Computed values

We ran DFT-PBEsol on HfTi2CN2 (P3m1) and found that its ΔHf is -1.6 eV atom⁻¹. We ran DFT-PBE on As3Ga2AlN6 (Cm) and found that its ΔHf is -0.2 eV atom⁻¹. When PbSnO3 (R32) is calculated with DFT-PBE (remark: doubtful: it includes the strain energy of another functional's geometry), the ΔHf is -1.2 eV atom⁻¹. When Ba2BiTaO6 (Fm-3m) is calculated with DFT (r2SCAN), the ΔHf is -2.7 eV atom⁻¹. When bismuth tantalate (BiTaO4) (Cmmm) is calculated with AM05, the ΔHf is -2.1 eV atom⁻¹. When CdScGaC2 (P-4m2) is calculated with DFT-PBE, the ΔHf is 0.8 eV atom⁻¹. When HfZrPtP (P21/m) is calculated with MACE-MPA-0 (machine-learned potential), the ΔHf is -1.1 eV atom⁻¹. We ran PET-MAD-S 1.6 (machine-learned potential) on MgZn3S3Se (Pm) and found that its ΔHf is -1.1 eV atom⁻¹. When Ga2NP (P-3m1) is calculated with PET-OMat-S (machine-learned potential), the ΔHf is 0.3 eV atom⁻¹. When Ba2LiInO4 (P4/mmm) is calculated with DFT-PBEsol, the ΔHf is -2.1 eV atom⁻¹. We ran PW91 on Al6P3As2Sb (P3m1) and found that its ΔHf is -0.5 eV atom⁻¹. When Sr2NbRuO6 (C2/m) is calculated with DFT-PBEsol, the ΔHf is -2.5 eV atom⁻¹. When lead(II) selenide (PbSe) (Cmcm) is calculated with PET-OMat-S (machine-learned potential) (remark: doubtful: it includes the strain energy of another functional's geometry), the ΔHf is -0.5 eV atom⁻¹. When PbSe (Fm-3m) is measured, the formation enthalpy is -99.2 kJ/mol (give or take 0.031, by oxide-melt solution calorimetry). We ran DFT-PBE on WRuIr2O8 (Cmmm) and found that its ΔHf is -1.2 eV atom⁻¹. We ran DFT (LDA) on Co5NiGe3Si3 (Imm2) (remark: doubtful: it includes the strain energy of another functional's geometry) and found that its ΔHf is -0.3 eV atom⁻¹. When MoTaW2 (Cmm2) is calculated with DFT-PBEsol, the ΔHf is -0.1 eV atom⁻¹.